Simulation summary

Experiment gives unstrained HfPtSi (Pnma) a volume of 15.91 Å³/atom (diffraction). At the SCAN level, HfPtSi (F-43m) (+1% uniaxial strain along [001]) shows a volume per atom of 18 A^3/atom.
At the DFT (LDA) level, InGa2AlP4 (Cm) shows a volume per atom of 21 A^3/atom.
At the MACE-MPA-0 (machine-learned potential) level, Pt3Ni3Ge2Si (P-62m) shows a volume per atom of 14 A^3/atom.
At the MACE-MPA-0 (machine-learned potential) level, B20 CoSi (P213) (+1.5% uniaxial strain along [111]) shows a volume per atom of 11 A^3/atom.
As measured, TiO2 (I41/amd) has a volume of 12.01 Å³/atom (diffraction). At the PET-MAD-S 1.6 (machine-learned potential) level, anatase TiO2 (I41/amd) shows a volume per atom of 11 A^3/atom.
Measurements on PtSb2 (Pa-3) find a volume of 22.28 Å³/atom (diffraction). According to DFT (PBEsol), PtSb2 (Fm-3m) has a volume per atom of 23 A^3/atom.
According to hybrid DFT (HSE06), MgCdZn4Se2Te4 (C222) has a volume per atom of 29 A^3/atom.
According to DFT (r2SCAN), Ta4NbMo2 (Cmmm) has a volume per atom of 18 A^3/atom.
According to DFT (PBEsol), MgCd2Sn2Se5 (R3m) has a volume per atom of 24 A^3/atom.
At the hybrid DFT (HSE06) level, TaIrTiAl (F-43m) (remark: not the ground state) shows a volume per atom of 16 A^3/atom.
In experiments on MgSiP2 (I-42d), the volume is 20.65 Å³/atom (diffraction). According to PET-MAD-S 1.6+D3(BJ) (machine-learned potential), chalcopyrite MgSiP2 (I-42d) has a volume per atom of 21 A^3/atom.
According to DFT (r2SCAN), Al3P2As (P3m1) (at 1 GPa) has a volume per atom of 21 A^3/atom.
According to WC, MoAgNi2 (I4/mmm) has a volume per atom of 13 A^3/atom.
At the SOGGA level, NiCu8 (I4/mmm) shows a volume per atom of 11 A^3/atom.
According to optB88-vdW, Ca2TeI2 (R-3m) has a volume per atom of 37 A^3/atom.
According to DFT (PBEsol), LaSc3N4 (P4/mmm) has a volume per atom of 13 A^3/atom.
At the PET-MAD-S 1.6 (machine-learned potential) level, Rb2PoI6 (I4/m) shows a volume per atom of 45 A^3/atom.
According to rVV10, NOCl (P21/c) (at 6 GPa) has a volume per atom of 15 A^3/atom.
Measurements on unstrained Ga2O3 (C2/m) find a volume of 10.44 Å³/atom (273 K, diffraction). At the PET-OMat-S (machine-learned potential) level, α-Ga2O3 (R-3c) (+3% uniaxial strain along [1-100]) shows a volume per atom of 10 A^3/atom.
At the MACE-MPA-0 (machine-learned potential) level, SrMgInZn (R3m) shows a volume per atom of 29 A^3/atom.
According to TM, Ta3W (Immm) has a volume per atom of 17 A^3/atom.
At the hybrid DFT (HSE06) level, BaRh2Ga (R-3m) shows a volume per atom of 24 A^3/atom.
Experimentally, SiO2 (P3221) has a volume of 12.56 Å³/atom (298 K, diffraction). At the DFT (PBEsol) level, pyrite-type SiO2 (Pa-3) shows a volume per atom of 7 A^3/atom.
According to WC, ilmenite ZnSnO3 (+2.4% uniaxial strain along [0001]) has a volume per atom of 12 A^3/atom.